Computed values

Crystal & Symmetry & System & Theory & Remark & Result & measured \\
\hline
Hf2Zr4S3 & No. 2 & - & N12 & - & density of electronic states g(E) within roughly 0.4 eV on either side of the Fermi level 0.470 states/eV per atom; energy of mixing ΔE_mix (reference states: Zr2S and Hf2S, both in space group P-3m1) 2.223 meV/atom & - \\
lanthanum diselenide & No. 12 & As dopant on a Se site (As_Se) (next to 4 La and 1 Se), substitution level 1/16 & DFT (r2SCAN) & doubtful: the cells may differ in a second way, such as a distortion that only some of them made, so their differences needn't come from the stated change & ΔE_sub 1.7 eV & - \\
CaLa2Zn(110) surface & No. 99 & slab thickness = 7.7 Å & hybrid DFT (HSE06) & - & electron work function 2.8 eV & - \\
MgNiSi & Pnma & - & rVV10 & - & density of electronic states g(E) within roughly 0.4 eV on either side of the Fermi level 0.369 states/eV per atom & - \\
double perovskite Ca2CoTeO6 & - & neutral Ca antisite on the Co site (Ca_Co), 40-site supercell & DFT (r2SCAN) & doubtful: the cell isn't fully relaxed & net μ_spin per cell 9 Bohr magnetons; highest spin moment of any atom 2.639 Bohr magnetons & - \\
Rb2MgMnF6 & No. 123 & neutral Rb vacancy (V_Rb), 30-site supercell & DFT (r2SCAN) & not the ground state & net μ_spin per cell 14 Bohr magnetons; highest spin moment of any atom 4.256 Bohr magnetons & - \\
ZrMoGe & Pnma & (100) surface, 14.0 Å film & DFT-PBEsol & - & electron work function 3.2 eV & - \\
ScSH(11-20) surface & No. 187 & slab thickness = 8.7 Å & DFT (LDA) & doubtful: it includes the strain energy of another functional's geometry & surface energy per unit area 1.5 J m-2 & - \\
NiAuIn2(10-10) surface & No. 164 & slab thickness = 10.8 Å & DFT-PBEsol & - & electron work function 4.0 eV & - \\
Te & Pm-3m & (001) surface, 6.5 Å film & DFT (LDA) & - & electron work function 4.9 eV & Te (P3121): work function 4.73 eV (thermal work function) \\
Cd4GeSe6 & No. 9 & Li dopant on a Cd site (Li_Cd) (site 2 of 4), substitution level 1/16 & hybrid DFT (HSE06) & - & calculated largest gap near EF 1.737 eV; calculated ε(lowest unoccupied) − ε(highest occupied) 0.000 eV & undoped Cd4GeSe6 (Cc): band gap 1.77 eV (single crystal, direct, photocurrent quantum yield spectra) \\
Ba2YInSe5 & No. 4 & As dopant on a Se site (As_Se) (next to 1 Y), substitution level 1/20 & DFT (r2SCAN) & - & a 4.268 Å; b-axis length 13.58 Å; c 9.652 Å; ΔV_atom/V_atom -0.338 % & - \\
Li2ReI6 & No. 162 & - & rVV10 & not the ground state; doubtful & hole eff. mass (directional harmonic avg.) 1.149 m0 & - \\
ZrNb3CN3 & No. 156 & neutral C antisite on the N site (C_N) (site 1 of 3), 32-atom supercell, referenced to the pure elements & PET-OMAD-S (machine-learned potential) & - & formation energy 1.5 eV & - \\
Cs2ReFBr5(100) surface & No. 107 & slab thickness = 14.9 Å & r²SCAN+D3(BJ) & not the ground state & E_vac − E_CBM 4.4 eV & - \\
MgTe & F-43m & Br substituting for Te, 1 in 27 & optPBE-vdW & doubtful: the moment doesn't fit the electron count, so bands are partly filled on this k-mesh & calculated largest gap near EF 2.261 eV; calculated ε(lowest unoccupied) − ε(highest occupied) 0.000 eV & undoped MgTe (F-43m): band gap 3.5 eV (quoted in the Experimental column of Table 1) \\
Ba2PtSi & No. 38 & - & r²SCAN+SOC & doubtful: it includes the strain energy of another functional's geometry & formation energy from the elements -0.7 eV per atom & - \\
FrMnBr3(10-10) surface & No. 194 & slab thickness = 13.2 Å & r²SCAN+rVV10 & not the ground state & net magnetic moment μ 1.0 μ_B/atom & - \\
BaIn4Ga3 & P4/mmm & Sr substituting for Ba, 1 in 4 & DFT (r2SCAN) & - & ΔE_sub 0.5 eV & - \\
Sc2RuZn2(101) surface & No. 139 & slab thickness = 12.6 Å & hybrid DFT (HSE06) & doubtful & density of electronic states g(E) within roughly 0.2 eV on either side of the Fermi level 0.313 states/eV per atom & - \\
Nb2V2C3(001) surface & No. 12 & slab thickness = 14.9 Å & DFT-PBEsol & - & surface energy per unit area 2.5 J m-2 & - \\
CuGaSTe & Cc & - & DFT (r2SCAN) & - & volume per atom 23 Å³/atom & - \\
TiMo2 & P-3m1 & (10-11) surface, 8.9 Å film & HSE03 & - & electron work function 3.9 eV & - \\
ZrGa2Al3(001) surface & No. 15 & slab thickness = 15.6 Å & DFT-PBEsol & - & surface energy per unit area 0.9 J m-2 & - \\